DFT results

In the lab, C6H14N2O10 (P-1) shows a = 4.731, b = 7.883, c = 8.059 Å (single crystal, 93 K, single-crystal X-ray diffraction, on the paper's own axes). Calculations on triclinic C6H14N2O10 (P-1, no. 2) with r²SCAN+D3(BJ) yield a lattice parameter b of 7.797 Å, a c lattice constant of 8.007 Å, a crystallographic density D_x of 1.736 g cm⁻³ and an average nearest-neighbor distance ⟨d_NN⟩ of 1.068 Å.
With PBEsol, we obtain for monoclinic potassium cyanide (KCN) (Cc, no. 9) (external pressure of 1 GPa) (remark: doubtful) a lattice parameter b of 4.444 Å and a c lattice constant of 8.325 Å.
Calculations on C8H10N2 (P21/c) with r²SCAN+D3(BJ) (remark: doubtful: two programs disagree under rVV10) yield a lattice parameter b of 6.750 Å.
Calculations on triclinic C14H12N2S4 (P-1, no. 2) (external pressure of 4 GPa) with rVV10 yield a lattice parameter b of 8.497 Å, a crystallographic density D_x of 1.827 g cm⁻³, an average nearest-neighbor distance ⟨d_NN⟩ of 1.203 Å, a shortest C–neighbor distance in the first coordination shell of 1.083 Å, a maximum first-shell C–neighbour separation r_max of 1.470 Å and a volume change of -12.96 %.
In experiments on C6H13ClN2 (Cmc21), a = 7.263, b = 10.065, c = 10.079 Å (120 K, diffraction, on the paper's own axes). Calculations on orthorhombic C6H13ClN2 (Cmc21, no. 36) with r²SCAN+D3(BJ) yield a lattice parameter b of 10.05 Å, a c lattice constant of 9.933 Å, a crystallographic density D_x of 1.395 g cm⁻³, an average nearest-neighbor distance ⟨d_NN⟩ of 1.144 Å, a shortest H–neighbor distance in the first coordination shell of 1.056 Å and a maximum first-shell H–neighbour separation r_max of 1.090 Å.
With PBEsol, we obtain for monoclinic HgAu2SiS3Se (Cm, no. 8) (remark: doubtful) a lattice parameter b of 7.751 Å, a c lattice constant of 6.857 Å and a ⟨d⟩ from the Au site to its 4 NNs of 2.639 Å.
Calculations on triclinic C6F8O4 (P-1, no. 2) with rVV10 (remark: doubtful) yield a lattice parameter b of 5.188 Å.
With r²SCAN+D3(BJ), we obtain for orthorhombic stannous oxide (SnO) (Pmn21, no. 31) ((100) biaxial strain, ε = -1%) (remark: doubtful) a lattice parameter b of 5.684 Å and a c lattice constant of 4.005 Å.
Calculations on monoclinic Si5S6 (C2/m, no. 12) (uniaxial strain ε = +1.6% along [100]) with r2SCAN (remark: doubtful) yield a lattice parameter b of 10.68 Å, a c lattice constant of 6.290 Å, an average nearest-neighbor distance ⟨d_NN⟩ of 2.337 Å, a shortest Si–neighbor distance in the first coordination shell of 2.322 Å and a maximum first-shell Si–neighbour separation r_max of 2.847 Å.
Calculations on orthorhombic silicon monoselenide (SiSe) (Cmc21, no. 36) with r²SCAN+rVV10 (remark: doubtful: two programs disagree under rev-vdW-DF2) yield a lattice parameter b of 14.04 Å.
In experiments on C8H6N2S6 (P21/c), a = 4.046, b = 9.986, c = 14.858 Å (single crystal, 150 K, single-crystal X-ray diffraction, on the paper's own axes). With r²SCAN+D3(BJ), we obtain for C8H6N2S6 (P21/c) a lattice parameter b of 9.933 Å, a c lattice constant of 14.80 Å, a crystallographic density D_x of 1.817 g cm⁻³, an average nearest-neighbor distance ⟨d_NN⟩ of 1.352 Å, a β (conventional cell) of 95.48 degrees and a shortest C–neighbor distance in the first coordination shell of 1.085 Å.
With r²SCAN+D3(BJ), we obtain for C5H7N3O3 (P21/c) (at 6 GPa) (remark: doubtful: two programs disagree under rVV10) a lattice parameter b of 14.96 Å.
In the lab, C28H22O2S4 (P21/c) shows a = 10.771, b = 5.514, c = 20.877 Å (single crystal, 293 K, single-crystal X-ray diffraction, on the paper's own axes). With r²SCAN+D3(BJ), we obtain for C28H22O2S4 (P21/c) (at 2 GPa) (remark: doubtful: two programs disagree under rVV10) a lattice parameter b of 5.198 Å and a c lattice constant of 20.18 Å.
Calculations on orthorhombic ZnGaMn4 (Cmmm, no. 65) with r2SCAN (remark: doubtful) yield a lattice parameter b of 8.866 Å.
Calculations on H2VO3 (C2/c) (no spin) with r²SCAN+D3(BJ) (remark: doubtful) yield a lattice parameter b of 3.724 Å and an average nearest-neighbor distance ⟨d_NN⟩ of 1.231 Å.
With r²SCAN+D3(BJ), we obtain for C2H7ClN4O5 (P21/c) (remark: doubtful: two programs disagree under rVV10) a lattice parameter b of 9.536 Å.
Calculations on Pt2B (Pnnm) (at 16 GPa) with r2SCAN yield a lattice parameter b of 5.522 Å, a c lattice constant of 3.221 Å, a crystallographic density D_x of 17.90 g cm⁻³, an average nearest-neighbor distance ⟨d_NN⟩ of 2.125 Å, a shortest Pt–neighbor distance in the first coordination shell of 2.125 Å and a maximum first-shell Pt–neighbour separation r_max of 2.128 Å.
Calculations on orthorhombic BiN2F5 (Immm, no. 71) with HSE06+D3 (remark: doubtful: two programs disagree under rev-vdW-DF2) yield a lattice parameter b of 7.634 Å and a c lattice constant of 9.024 Å.
In the lab, C3H9Br2IS (C2/c) shows a = 15.057, b = 9.757, c = 14.982 Å (single crystal, 293 K, single-crystal X-ray diffraction, on the paper's own axes). With HSE06, we obtain for monoclinic C3H9Br2IS (C2/c, no. 15) (external pressure of 4 GPa) (remark: doubtful: two programs disagree under PBEsol) a lattice parameter b of 9.272 Å.
Calculations on monoclinic C18H10F2N2O4 (P21/c, no. 14) (external pressure of 2 GPa) with rVV10 (remark: doubtful) yield a lattice parameter b of 3.489 Å, a shortest F–neighbor distance in the first coordination shell of 1.374 Å and a maximum first-shell F–neighbour separation r_max of 1.374 Å.
With PBEsol, we obtain for monoclinic Mn2Ca3N4 (C2/m, no. 12) (non-spin-polarized) a lattice parameter b of 3.298 Å, a crystallographic density D_x of 4.149 g cm⁻³ and an average nearest-neighbor distance ⟨d_NN⟩ of 1.990 Å.
With HSE06+D3, we obtain for monoclinic C8H4N2Se2 (P21/c, no. 14) (external pressure of 1.5 GPa) (remark: doubtful: two programs disagree under rVV10) a lattice parameter b of 15.79 Å.
With PBEsol, we obtain for orthorhombic WInN3 (Pmc21, no. 26) ((001) biaxial strain, ε = +1%) a lattice parameter b of 6.137 Å, a c lattice constant of 5.620 Å, a crystallographic density D_x of 9.098 g cm⁻³, an average nearest-neighbor distance ⟨d_NN⟩ of 1.942 Å, a shortest N–neighbor distance in the first coordination shell of 1.831 Å and a maximum first-shell N–neighbour separation r_max of 1.962 Å.
Calculations on triclinic C28H15N5 (P-1, no. 2) with rVV10 yield a lattice parameter b of 8.263 Å, a c lattice constant of 18.10 Å, a crystallographic density D_x of 1.428 g cm⁻³, an average nearest-neighbor distance ⟨d_NN⟩ of 1.172 Å, a shortest N–neighbor distance in the first coordination shell of 1.019 Å and a maximum first-shell N–neighbour separation r_max of 1.170 Å.